Calculated properties

Formula; Symmetry; System; Method; Remark; top zone-centre optical mode [cm^-1]; measured
zinc-blende InAs; F-43m, cubic; -2.4% biaxial strain in the (001) plane, other dimensions held; GFN1-xTB (tight binding); without LO-TO splitting; 252; unstrained InAs (zinc blende, F-43m): highest zone-centre phonon = 218.7 cm⁻¹ (300 K, micro-Raman backscattering)
Bi2Te3; R-3m, rhombohedral; +2.4% biaxial strain in the (0001) plane, other dimensions held; GFN1-xTB (tight binding); without LO-TO splitting; 168; unstrained Bi2Te3 (rhombohedral tetradymite-type, R-3m): highest zone-centre phonon = 138.7 cm⁻¹ (single crystal, 15 K, polarized Raman)
TiS2; -; isolated sheet; PET-OMAD-S (machine-learned potential); without LO-TO splitting; 370; -
hcp Re; -; +1.6% uniaxial strain along [1-100]; GGA-PBE; without LO-TO splitting; 114; -
ordered In0.5Ga0.5N; P-4m2, tetragonal; +1.8% shear strain between [110] and [001]; GGA-PBEsol; without LO-TO splitting; 612; -
Sb2Hf2O7; Fd-3m, cubic; -; SevenNet-0 (machine-learned potential); without LO-TO splitting; 765; -
ZnSn3O4; Pmm2, orthorhombic; -; MACE-MPA-0+D3(BJ) (machine-learned potential); without LO-TO splitting; 529; -
ordered Ga0.5Al0.5Sb; R3m, rhombohedral; -; PBE+D3(BJ); without LO-TO splitting; 323; -